First-principles data

Formula  Space group  System  Functional  Remark  Result  experiment
InCuNF  No. 156  -  MS2  -  V/N 15.2 A^3/atom  -
Ag<sub>3</sub>Sb  No. 187  -  AM05  doubtful  ⟨v<sub>F</sub>⟩ 9.859 10⁵ m/s  -
Sn<sub>4</sub>Pt  No. 68  uniaxial strain ∥ [001]: +3%  PBE  -  V/N 25.0 A^3/atom  unstrained Sn4Pt (Ccce): volume = 23.39 Å³/atom (diffraction)
SnCuNaN<sub>2</sub>  No. 115  -  PET-MAD-S 1.6 (machine-learned potential)  -  formation energy from the elements 0.31 eV/atom  -
AlNi<sub>2</sub>  No. 164  (11-20) plane strained biaxially by -1%  PET-OMAD-S (machine-learned potential)  -  E<sub>strained</sub> − E<sub>unstrained</sub> 2.438 meV/atom; average in-plane stress (tensile positive) -3.536 GPa  -
PbSiGe<sub>2</sub>  No. 156  (0001) plane strained biaxially by +1.5%  LDA  -  density of states at the Fermi energy 0.259 states/eV per atom  -
SnRuBa<sub>2</sub>O<sub>6</sub>  No. 123  -  HSE06  doubtful  highest spin magnetic moment among all atomic sites 1.126 Bohr magnetons  -
Al<sub>3</sub>B<sub>5</sub>P<sub>8</sub>  No. 156  lattice parameters set to Al<sub>3</sub>B<sub>5</sub>As<sub>8</sub> values  r²SCAN+D3(BJ)  -  mean density of states in a window of roughly ±0.4 eV centred on E<sub>F</sub> 0.274 states/eV per atom  -